First-principles data

Q: What does HSE06@PBE give for GeSi2O6 (C2) (+1% uniaxial strain along [001])?
A: The calculated Eg^dir is 6.840 eV.

Q: What does HSEsol give for scheelite-type strontium molybdate (I4_1/a) (+4.5% shear strain between [001] and [110])?
A: The calculated Eg^dir is 5.136 eV.

Q: What does HSE06@PBE give for Ge3Si3N8 (C2) (+3% biaxial strain in the (001) plane, other dimensions held)?
A: The calculated Eg^dir is 3.866 eV.

Q: What does PBEsol give for InSc3N4 (R-3m) (+0.8% uniaxial strain along [0001])?
A: The calculated Eg^dir is 1.540 eV.

Q: What does HSE06@PBE give for MoWO6 (P2_1) (+2.25% shear strain between [100] and [010])?
A: The calculated Eg^dir is 2.944 eV.

Q: What does HSE06 give for LiNaI2O6 (Pc)?
A: The calculated Eg^dir is 3.448 eV.

Q: What does PBE give for normal spinel magnesium orthotitanate (at 2.5 GPa)?
A: The calculated Eg^dir is 4.403 eV.

Q: What does HSE06+D3(BJ) give for AlInSb2 (P-4m2) (at 2 GPa)?
A: The calculated Eg^dir is 1.878 eV.

Q: What does LDA give for Zn3K2N2Te (P6/mmm) (at 1.5 GPa)?
A: The calculated Eg^dir is 0.917 eV.

Task: estimate the PBE0@PBE result for MoSTe (Cm) (+4.5% uniaxial strain along [001], other dimensions held).
Answer: calculated Eg^dir 1.976 eV

Q: What does rSCAN give for AgKB2H8 (P3m1)?
A: The calculated Eg^dir is 3.492 eV.

Q: What does HSE06@PBE give for Pb2GeSiO8 (P-4m2)?
A: The calculated Eg^dir is 2.417 eV.

Task: estimate the GW (G0W0@PBE) result for tin monosulfide (Pnma) (remark: doubtful: the k-points may have missed a band edge, or a crossing of bands).
Answer: calculated Eg^dir 1.124 eV
In experiments on it, the smallest direct gap is 1.29 eV (orthorhombic layered Pmcn, 300 K, polarised photoluminescence).

Q: What does HSE06@PBE give for Cs2HF (R-3m) (+2.4% uniaxial strain along [0001])?
A: The calculated Eg^dir is 4.402 eV.

Q: What does non-SCC DFTB+LJ (tight binding) give for a 2D sheet of molybdenum disulfide (+3% uniaxial strain along a shortest lattice vector)?
A: The calculated Eg^dir is 1.494 eV.

Task: estimate the LDA result for a 2D sheet of MoW2Se6.
Answer: calculated Eg^dir 1.605 eV

Q: What does HSE06@PBE give for SnMg2SiN4 (I-4) (+4.5% biaxial strain in the (001) plane, other dimensions held)?
A: The calculated Eg^dir is 3.094 eV.

Q: What does HSE06 give for TiO2 (Fd-3m) (-2.4% uniaxial strain along [001], other dimensions held)?
A: The calculated Eg^dir is 4.850 eV.
Experimentally, unstrained TiO2 (anatase, I41/amd) has a smallest direct gap of 3.5 eV.

Q: What does mBJ give for NbTaLi2O6 (R3)?
A: The calculated Eg^dir is 4.470 eV.

Q: What does PW91 give for cubic cesium cadmium chloride (Pm-3m)?
A: The calculated Eg^dir is 2.120 eV.
Measurements on CsCdCl3 (P63/mmc) find an optical gap of 4.75 eV (optical absorption).

Task: estimate the HSE06@PBE result for Zr2SrBaO6 (Amm2) (-0.5% uniaxial strain along [001]).
Answer: calculated Eg^dir 5.478 eV

Task: estimate the PBE result for LiK5Se3 (P-62m).
Answer: calculated Eg^dir 1.419 eV

Q: What does PBE0@PBE give for SnZrPb2O6 (Amm2) (at 9 GPa)?
A: The calculated Eg^dir is 4.674 eV.

Q: What does GW (G0W0@PBE) give for RbCsH2 (P4/mmm)?
A: The calculated Eg^dir is 4.239 eV.

Q: What does PBE give for TlCsClBr (P4mm)?
A: The calculated Eg^dir is 2.994 eV.

Task: estimate the PBEsol result for TiSnO4 (Cmmm).
Answer: calculated Eg^dir 1.683 eV

Task: estimate the HSE06 result for calcium carbide-II.
Answer: calculated Eg^dir 3.921 eV

Q: What does rev-vdW-DF2 give for hexagonal boron nitride (-2% biaxial strain in the (0001) plane)?
A: The calculated Eg^dir is 3.689 eV.
Measurements on BN (hexagonal (h-BN), P63/mmc) find a smallest direct gap of 6.4 eV (film, 300 K, photocurrent spectroscopy).

Q: What does HSE06 give for GeSiO4 (P-6m2) (on the lattice of HfSiO4)?
A: The calculated Eg^dir is 3.245 eV.

Q: What does HSE06 give for Al2AsP (P3m1)?
A: The calculated Eg^dir is 2.642 eV.

Task: estimate the mBJ result for TlBiS2 (R-3m).
Answer: calculated Eg^dir 1.077 eV
Experimentally, TlBiS2 (R-3m) has a band gap of 0.4 eV.

Task: estimate the RPBE result for hafnium titanate (I-4m2) (+2% uniaxial strain along [001]).
Answer: calculated Eg^dir 2.450 eV